DFT results

crystal; symmetry; system; expt.; functional; remark; volume [Å^3/atom]
GeSi3C6; Cm; -; -; MACE-MPA-0 (machine-learned potential); doubtful: this method may have relaxed the cell to another structure than the given one; 10.3
Ti₅RuAlC₃; R3m; +1% uniaxial strain along [0001]; -; PBE; -; 12.8
Zn4S3Se; P3m1; -2% biaxial strain in the (0001) plane; -; PBE; -; 20.4
Co4N; P-43m; -; -; PBE; -; 10.5
Ti₃VO₈; Cmmm; +2.4% biaxial strain in the (001) plane; -; MACE-MPA-0 (machine-learned potential); -; 11.0
CoCuAl₅; Cm; -1% biaxial strain in the (010) plane; -; PBEsol; -; 13.9
PtGeSeTe; P4/mmm; -; -; r²SCAN+SOC; -; 21.3
NbCrN; P4/nmm; -1% biaxial strain in the (001) plane; unstrained NbCrN (P4/nmm): volume 11.36 Å³/atom (diffraction); PBE; -; 11.1
Ga₃P₂As; P3m1; -; -; CHGNet 0.3.0+D3(BJ) (machine-learned potential); -; 20.9
Li₄TaBiV₂O₁₂; R3; -; -; MACE-MPA-0 (machine-learned potential); -; 10.6
Zr₂Pd₅Zn₅; Cm; -0.8% biaxial strain in the (001) plane; -; PBE; -; 16.4
Al₂TaNbO₈; Cm; +1.2% biaxial strain in the (001) plane; -; PET-MAD-S 1.6 (machine-learned potential); -; 12.0
In₅PAs₄; I4̄; -2% biaxial strain in the (001) plane; -; PBEsol; -; 27.1
Nb₃MoO₈; Cmmm; -; -; r²SCAN; -; 11.8
palladium monosilicide; F4̄3m; at 12 GPa; PdSi (Pnma) at ambient pressure: volume 14.51 Å³/atom (diffraction); PBE; -; 18.5
rock-salt cadmium telluride; Fm3̄m; -; CdTe (F-43m): volume 34.01 Å³/atom (diffraction); r²SCAN; -; 28.2
cesium monosilicide; I4₁/acd; +2.25% biaxial strain in the (100) plane; unstrained CsSi (P-43n): volume 38.53 Å³/atom (293 K, diffraction); PBEsol; -; 36.6
rock-salt gallium(III) nitride; -; -; GaN (P63mc): volume 11.52 Å³/atom (diffraction); r²SCAN+D3(BJ); -; 9.4
ReLi₂Cl₆; R3̄; -; -; r²SCAN+rVV10; not the ground state; 21.1
Cd₂SSe; Pm; -0.5% uniaxial strain along [100]; -; PET-MAD-S 1.6 (machine-learned potential); -; 27.0
Ti2Sn3S5Se5; P3m1; +3% biaxial strain in the (0001) plane; -; PBE+D3(BJ); -; 23.2
Er2HfMn20C6; Fm-3m; -; -; PBE; -; 10.5
SiGe; Imm2; -; -; r²SCAN+rVV10; -; 21.3
PdAg₄Cd₂In; R3̄m; -; -; BLYP; -; 20.5